First-principles data

## BiSbTe5 in Cm, -1% [010] uniaxial strain
HSE06+D3(BJ) results
computed Eg (direct): 0.859 eV

## Hf4ZrS5Se5 in P3m1
HSE06+D3(BJ) results
computed Eg (direct): 1.650 eV
orientationally averaged effective hole mass (harmonic average): 0.277 m_e

## K2HfBrI5 in I4mm
rev-vdW-DF2 results
computed Eg (direct): 2.015 eV

## KAgF6 in R-3m, at 1.5 GPa
HSE06 hybrid DFT results
computed Eg (direct): 3.429 eV

## Mg5ZnO6 in R32, +1% biaxial (0001) strain at constant perpendicular cell length
DFT-LDA results
computed Eg (direct): 2.697 eV

## ZrGe5N8 in R-3m
DFT (PBEsol) results
computed Eg (direct): 0.821 eV

## zinc-blende MgSe in F-43m, at 1 GPa
r2SCANh results
computed Eg (direct): 3.973 eV
measured: MgSe (zinc blende, F-43m) at ambient pressure: band gap = 4.05 eV (300 K)

## GaAl3SbAs3 in P3m1
r2SCAN meta-GGA results
computed Eg (direct): 0.379 eV

## V2MoO8 in Cmm2, (001) biaxial strain, ε = +2%
HSE12 results
computed Eg (direct): 2.861 eV

## SeOF2 in P21/m, at 3 GPa
sX-LDA results
computed Eg (direct): 5.324 eV

## Sn3GeO8 in Pmmm
AM05 results
computed Eg (direct): 0.898 eV

## FeSi-type RuSi in P213, -0.5% uniaxial strain along [110]
GLLB-SC results
computed Eg (direct): 0.414 eV
measured: unstrained RuSi (P213): band gap = 0.31 eV (activated resistivity)

## SrCaMgPAs in Cmc2_1, at 0.5 GPa
DD-PBE0 results
computed Eg (direct): 2.070 eV

## CdZnSi2As4 in I-4, -1% biaxial strain in the (100) plane
PBE0 results
computed Eg (direct): 2.362 eV
elastic strain energy: 1.666 meV/atom
direction-averaged in-plane stress σip (positive for tension): -1.183 GPa

## K2AgOBr in P4/mmm
HSE06 hybrid DFT results
computed Eg (direct): 3.924 eV

## PbFBr in P4/nmm, on the lattice of PbFCl
r2SCAN meta-GGA results
computed Eg (direct): 2.987 eV